Simulation summary

When KSbB2O6 in Cc is calculated with HSE06, the volume is 12.5 Å^3/atom. In the lab, KSbB2O6 (Cc) shows a volume of 12.15 Å³/atom (293 K, diffraction).

We ran r²SCAN+rVV10 on SrGe2 in Pnma and found that its volume is 26.6 Å^3/atom. In experiments on SrGe2 (P-3m1), the volume is 25.11 Å³/atom (diffraction).

When Zn2VO4 in Imma is calculated with r²SCAN+rVV10, the volume is 10.4 Å^3/atom.

We ran r2SCAN on AgCdSb in F-43m and found that its volume is 24.2 Å^3/atom.

We ran HSE06 on Hg3(AsO4)2 in Cmce and found that its volume is 15.3 Å^3/atom. In experiments on Hg3(AsO4)2 (P21/c), the volume is 14.58 Å³/atom (298 K, diffraction).

When TeS2 in R-3m is calculated with HSE06, the volume is 27.7 Å^3/atom.

We ran r2SCAN on Zn2SbI in I-42d and found that its volume is 31.0 Å^3/atom.

We ran r2SCAN on Ag2BiO3 in Pnn2 and found that its volume is 15.2 Å^3/atom. In experiments on Ag2BiO3 (Pnn2), the volume is 15.10 Å³/atom (diffraction).

When CdZn4O5 in Cmc21 is calculated with r2SCAN, the volume is 12.6 Å^3/atom.

We ran r2SCAN on AuPb4 in Ccce and found that its volume is 29.1 Å^3/atom.

When Mg2HgZn2Se5 in I-4m2 is calculated with r²SCAN+rVV10, the volume is 25.1 Å^3/atom.

We ran r2SCAN on ZnMnSnO4 in P4122 and found that its volume is 12.0 Å^3/atom.